WMoS4, ultrathin sheet, -1% biaxial strain in its plane by GFN1-xTB (tight binding) → average electron effective mass 0.55 mₑ
LiCaBi in No. 216 by GW (G0W0 from PBE) → calculated energy gap 2.22 eV
3R-CaSi2 in No. 166, +2.4% biaxial strain in the (0001) plane, other dimensions held by DFT (PBEsol) → lowest optical-branch frequency at the BZ center (negative for an imaginary mode) 160.1 cm⁻¹
SrCu2O2 in No. 141, +3% biaxial strain in the (001) plane by DFT (PBE) → strain energy 5.108 meV/atom, avg. in-plane stress (+ = tension) 2.148 GPa
MoMnP2 in No. 164, on the lattice of CrMnP2 by DFT (PBE) → N(E) within ~0.2 eV of E_F 0.436 states/eV per atom, average electron speed at the Fermi level 4.056 10⁵ m/s, spin polarisation of the electronic states near the Fermi level -7.06 %, maximum atom-resolved spin moment 1.379 μ_B
GaSb3Se2Te4 in No. 6 by PBE+D3(BJ) → avg. NN distance at the Ga site (6 neighbors) 2.852 Å
LiPN2 in I-42d, -1% biaxial strain in the (001) plane by optB88-vdW → mean atomic volume 9.3 Å³ per atom; vs lab value: unstrained LiPN2 (I-42d): volume = 9.31 Å³/atom (diffraction)
BiTe in No. 225, +1.5% biaxial strain in the (110) plane, other dimensions held by GFN1-xTB (tight binding) → lowest optical-branch frequency at the BZ center (negative for an imaginary mode) 148.7 cm⁻¹